According to PBEsol, SrCa$_{2}$Tl$_{4}$O$_{9}$ in R32 (remark: doubtful) has a harmonic average of the effective mass of holes over crystal directions of 1.703 m_e.

According to r2SCAN, Pb5Se4Te in R3m has a harmonic average of the effective mass of holes over crystal directions of 1.571 m_e.

At the vdW-DF-cx level, ilmenite-type LiNbO$_{3}$ (+2.25% uniaxial deformation along [1$\bar{1}$00]) (remark: doubtful) shows a harmonic average of the effective mass of holes over crystal directions of 1.843 m_e.

At the rVV10 level, C3H6N8 in P-1 (at 3 GPa) (remark: doubtful) shows a harmonic average of the effective mass of holes over crystal directions of 3.089 m_e.

According to SCAN, C$_{4}$H$_{8}$N$_{2}$O$_{3}$ in P2$_{1}$ (at 2 gigapascals) has a harmonic average of the effective mass of holes over crystal directions of 2.186 m_e.

According to HSE06, SiO$_{2}$ in P6$_{3}$22 (-1.6% uniaxial deformation along [11$\bar{2}$0]) (remark: doubtful: two programs disagree under PBEsol) has a harmonic average of the effective mass of holes over crystal directions of 1.608 m_e and a uniaxial stress (+ tensile, − compressive) of -1.212 GPa.

At the PBEsol+D3 level, Al$_{2}$Te$_{2}$S$_{3}$ in C2/m (remark: doubtful: it relaxed to a cell whose proportions differ from the given one's by over 8%) shows a harmonic average of the effective mass of holes over crystal directions of 0.206 m_e.

According to TASK, C20H19NO4 in P-1 (remark: doubtful) has a harmonic average of the effective mass of holes over crystal directions of 5.179 m_e.

According to r2SCAN, Fe2As2TeSe in P-1 (remark: doubtful) has a harmonic average of the effective mass of holes over crystal directions of 1.330 m_e.

According to r2SCAN, CsAlS$_{2}$ in C2/c (uniaxially strained by -2.25% along [010], zero transverse strain) has a harmonic average of the effective mass of holes over crystal directions of 1.945 m_e, a strain energy E$_{s}$ of 1.471 meV atom⁻¹ and a uniaxial stress (+ tensile, − compressive) of -0.605 GPa.

According to rVV10, C$_{5}$H$_{8}$N$_{4}$O$_{4}$ in Cc (at 6 gigapascals) has a harmonic average of the effective mass of holes over crystal directions of 2.263 m_e.

According to TM, InGa$_{6}$P$_{7}$ in I$\bar{4}$m2 has a harmonic average of the effective mass of holes over crystal directions of 0.238 m_e.

At the LDA level, WSe$_{2}$ in P$\bar{6}$m2 ([11$\bar{2}$0]–[1$\bar{1}$00] shear strain: +5.4%) shows a harmonic average of the effective mass of holes over crystal directions of 0.979 m_e. Measurements on WSe2 (2H (Bernal-stacked) bilayer, P63/mmc) find a hole mass of 0.38 m_e (few layers, 2 layers, scanning SET compressibility).

At the mBJ level, Sn3GeO8 in Pmmm shows a harmonic average of the effective mass of holes over crystal directions of 1.996 m_e.

At the SCAN level, BaAl$_{2}$ZrO$_{6}$ in R32 (cell parameters taken from BaAl$_{2}$TiO$_{6}$) shows a harmonic average of the effective mass of holes over crystal directions of 0.990 m_e.

At the r²SCAN+rVV10 level, Mg3FeO4 in Cmmm (remark: not the ground state) shows a harmonic average of the effective mass of holes over crystal directions of 4.947 m_e and a maximum local spin moment of 3.505 μB.